Calculated properties

| compound | space group | case | functional | remark | result | measured |
|---|---|---|---|---|---|---|
| Ge–O bond cleavage by aqueous F⁻ in Ge(OH)3-OSiH3 (a cluster model of SiGe oxide) | - | 4 added explicit waters, c(etchant) = 1 mol/L, along the associative path | PBE0-D3(BJ)/SMD//B3LYP-D4 | this method missed its lab check; the change with temperature is unreliable | log10 of the Eyring rate per bond in s⁻¹ (80 °C, 1 mol/L of etchant) 3.3 | - |
| gas-phase dissociative ionization e⁻ + CoMe(CO)3 → CoMe(CO)2 + CO⁺ + 2 e⁻ | - | - | CCSD(T)//ωB97X-D3(BJ) | not checked against measurements; some of this molecule's thresholds have a large triples correction; a ground state's spin is unsure | thermochemical threshold energy at 0 K 15.62 eV | - |
| second intermediate in the aqueous cleavage of the Si-O bond of SiF3-OAl(OH)2(H2O) (a cluster model of a silicate of Al) by HF | - | 3 further explicit waters, etchant at 1 mol/L, associative path; at this point: adduct | B3LYP-D4/C-PCM | - | Si-O distance (bond to the leaving group) 1.701 Å | - |
| gaseous AlH(NEtMe) | - | name: (ethylmethylamido)hydridoaluminium | binary-encounter-Bethe (BEB) theory on G0W0 levels//ωB97X-D3(BJ) | not checked against measurements | total electron-impact ionization cross section at 50 eV 15.0 Å²; total electron-impact ionization cross section at 70 eV 15.4 Å²; total electron-impact ionization cross section at 100 eV 14.7 Å²; total electron-impact ionization cross section at 200 eV 11.3 Å²; total electron-impact ionization cross section at 500 eV 6.47 Å²; total electron-impact ionization cross section at 1000 eV 3.89 Å² | - |
| aqueous Si–Si oxidation with ClO⁻ as the oxidant at the SiF2-Si edge unit of a Si(100) cluster model (ten-atom Si cage, dangling bonds saturated with hydrogen) | - | one-step oxidation, [etchant] = 1 M, 3 extra explicit H2O | B3LYP-D4/C-PCM | this method missed its lab check; rough, as its top isn't a saddle; only the oxidant's O transfer was searched, and its Cl transfer may be much faster | Gibbs energy rise at 25 °C (between the two points that set ωB97M-V's barrier) 44.3 kJ/mol | - |
| amorphous indium zinc oxide with an atomic In:Zn ratio of 5:1 | - | Zn atom (bonded to 5 O at 2.01 to 2.35 Å), quenched, defect-free, sample ID 4 | LAK on r2SCAN geometries | such values missed their lab check; a learned potential made the glass | quadrupole coupling C_Q of ⁶⁷Zn 28.6 MHz | - |
| CH3CH2CH2N(CH3)CH3 adsorbed on Al/Cu-terminated θ-CuAl2(101) | - | - | detailed balance with unit sticking on optB88-vdW//rev-vdW-DF2 | the same calculation in rev-vdW-DF2 missed its lab check on binding energies | log10 of the desorption rate constant in s⁻¹ (200 °C) 5.2; log10 of the desorption rate constant in s⁻¹ (300 °C) 7.3; log10 of the desorption rate constant in s⁻¹ (400 °C) 8.8 | - |
| reaction of Ru(OH)Cl3 with H2O to form Ru(OH)2Cl2 and HCl in the gas phase | - | - | transition-state theory with Eckart tunneling on PBE0-D3(BJ)//ωB97X-D3(BJ) | the same calculation in ωB97M-V missed its lab check on rates | log10 of the rate constant in cm³ molecule⁻¹ s⁻¹ (100 °C, high-pressure limit) -14.4; log10 of the rate constant in cm³ molecule⁻¹ s⁻¹ (200 °C, high-pressure limit) -14.2; log10 of the rate constant in cm³ molecule⁻¹ s⁻¹ (300 °C, high-pressure limit) -14.1; log10 of the rate constant in cm³ molecule⁻¹ s⁻¹ (400 °C, high-pressure limit) -14.0 | - |
| monoclinic HfO2 | P21/c | Ba on Hf's site next to S on O's site, charge +1, spin 1/2, on the O site with 3 Hf at a mean 2.08 Å, about C1 symmetry | r2SCAN on HSE06 geometries | this charge is never the stable one | net spin on all the Ba atoms 0.02 electrons; net spin on all the Hf atoms 0.01 electrons; net spin on all the O atoms 0.48 electrons; net spin on all the S atoms 0.48 electrons | - |
| aqueous [CeCl2(OH)(H2O)4]⁺ ion | - | singlet complex with a pentagonal-bipyramidal structure | B3LYP-D4/C-PCM with no outer waters | - | shortest bond length from Ce to Cl 2.649 Å; longest bond length from Ce to Cl 2.669 Å; bond length from Ce to hydroxide 2.057 Å; shortest bond length from Ce to water 2.484 Å; longest bond length from Ce to water 2.520 Å | - |
| La-doped orthorhombic Pbcn HfO2 with 6.25% of cation sites doped and charge-compensating O vacancies on 1.56% of O sites | - | coherent with the (111) plane of the polar phase at +3% biaxial strain, in its own most stable orientation, one SQS supercell (Hf30La2O63) | r2SCAN+rVV10 | - | volume per cation site 36.68 Å³; mean in-plane stress (positive if tensile) 5.1 GPa | - |
| gallium(III) antimonide (GaSb) | - | O atom occupying a Sb lattice site, total spin moment of 1 μB in the 0 charge state and 0 μB in the -1 charge state, with a metastable structure in the -1 charge state | HSE06 | one charge is never the lowest (negative U); such energies were too low in their lab check | vertical photoionization energy (electron release from charge -1) 0.60 eV; vertical emission energy if radiative (hole capture at charge -1) 0.17 eV; vertical photoionization energy (hole release from charge 0) 0.75 eV | - |
| wurtzite CdS (P63mc) with Ga on 6.25% of the Cd sites (1.2×10²¹ cm⁻³) | - | periodic array of neutral dopants, at the undoped r2SCAN+rVV10 lattice, no spin-orbit coupling | HSE06 on r2SCAN geometries | not checked against measurements; the Fermi level is uncertain | Fermi level above the conduction band edge 1.372 eV | - |
| SnGeSSe monolayer of the SnS structure type whose top side carries Ge and S and whose bottom side carries Sn and Se | - | in a form with the cell's two metals shifted opposite ways, on the polar form's lattice | r2SCAN+rVV10 | not checked against measurements | energy relative to the polar form 147.63 meV per 4-atom cell | - |
| aluminium nitride (AlN) | - | complex of a Be atom occupying an Al lattice site and a N monovacancy, μ_tot(q = +1) = 1 μB, μ_tot(q = 0) = 0 μB | HSE06 | such values missed their lab check | emission width at 0 K (electron capture at charge +1) 0.57 eV | - |
| a-InGaZnO4 obtained at a quenching rate of 3 K ps⁻¹ | - | O atom (bonded to 2 In and 2 Ga; 3.56 Å from the defect) at an O vacancy (charge +2; the missing O was bonded to 1 In, 1 Ga and 1 Zn; nearest metals In at 2.1 Å, Ga at 2.4 Å, Zn at 2.7 Å, Ga at 3.6 Å and Ga at 3.7 Å) | r2SCAN | not checked against measurements; a learned potential made the glass; includes a lasting rearrangement of the glass; without the cell's charged background, about 0.2 eV higher per unit of positive charge; with the core hole its sign may differ | initial-state O 1s binding-energy shift (relative to its element's mean in the defect-free film) 0.56 eV; initial-state O 1s binding-energy shift (relative to the same atom without the defect) 0.13 eV | - |
| dititanium nitride (Ti2N) | P42/mnm | S bound to the Ti vacancy, relative to the vacancy-free host, S adjacent to 5 Ti and 4 N, H2S as S source and H2 as by-product, pure Ti as reservoir for the removed Ti | PBEsol on rescaled r2SCAN geometries | not checked against measurements | solution energy (without zero-point energy) 2.58 eV; solution energy (with zero-point energy from r2SCAN) 2.51 eV | - |
| a-In–Ga–Zn–O with cation ratio In:Ga:Zn = 1:2:1 | - | Zn atom (bonded to 4 O at 1.92 to 2.21 Å), quenched, defect-free, sample ID 8 | r2SCAN with semicore states | such values missed their lab check; a learned potential made the glass | quadrupole coupling C_Q of ⁶⁷Zn 33.9 MHz | - |
| CH3OH* dissociation to CH3* + OH* on Ru(0001) with 0.6 p-cymene/nm² preadsorbed | - | 1.59 nm² cell, cymene: p-cymene | r2SCAN+rVV10//rev-vdW-DF2 | the same calculation in rev-vdW-DF2 missed its lab check on clean surfaces' barriers; the clean surface's cell may differ in width | energy of the transition state less that on the clean surface, both relative to the gas 0.08 eV | - |
| H transfer to the surface (Ni(CH2CHCH2)2* → Ni(CH2CHCH2)(CH2CHCH)* + H*) on the Si-terminated NiSi2(111) slab with a preadsorbed Cl layer of 7.8 atoms nm⁻² | - | periodic surface cell of 1.15 square nanometres | r2SCAN+rVV10//rev-vdW-DF2 | the same calculation in rev-vdW-DF2 missed its lab check on clean surfaces' barriers; the surface itself rearranges; the layer rearranges into a higher form than its reference, and a lower one may exist | energy of the transition state relative to the gas-phase reactant 1.61 eV | - |
| gallium monophosphide (GaP) | - | complex of a N atom occupying a P lattice site and a P monovacancy, charge +3, Cs symmetry, local vibrational mode: the 3rd highest of 3 | r2SCAN | - | harmonic wavenumber 432 cm-1; harmonic wavenumber (64-site cell, one k-point) 427 cm-1; harmonic wavenumber (¹⁵N in place of ¹⁴N at the defect's N) 421 cm-1 | - |
| amorphous indium gallium oxide with an atomic In:Ga ratio of 1:1 | - | O atom (bonded to 3 Ga; 2.45 Å from the defect) at interstitial H (charge -1; as H on metal; nearest metals Ga at 1.7 Å, In at 1.8 Å, Ga at 2.7 Å, In at 3.1 Å and Ga at 3.3 Å) | HSE06 on r2SCAN geometries | such values missed their lab check; a learned potential made the glass; usually not the lowest form at this charge; includes a lasting rearrangement of the glass | quadrupole coupling C_Q of ¹⁷O 5.05 MHz | - |
| zinc telluride (ZnTe) | - | Ge atom occupying a Te lattice site, q = -2, n_def = 1 × 10²⁰ cm⁻³, no scattering by free carriers | HSE06 (partly with r2SCAN force constants) + T-matrix and Boltzmann transport | the same calculation in r2SCAN missed its lab check on dopants that give free carriers; the defect's scattering is probably a little low; the change in the bonds probably reaches beyond the atoms calculated | mean phonon-defect scattering rate from the force-constant change alone (0.5 THz) 0.033 ns⁻¹; mean phonon-defect scattering rate from the force-constant change alone (1 THz) 1.7 ns⁻¹; mean phonon-defect scattering rate from the force-constant change alone (1.5 THz) 53 ns⁻¹; mean phonon-defect scattering rate from the force-constant change alone (2 THz) 42 ns⁻¹ | - |
| Ni2Si | Pnma | Co2Si-type structure, axes b < a < c | PBEsol | - | lattice constant a 4.920 Å; lattice constant b 3.702 Å; lattice constant c 7.010 Å | a = 4.99, b = 3.72, c = 7.06 Å (diffraction, on the paper's own axes) |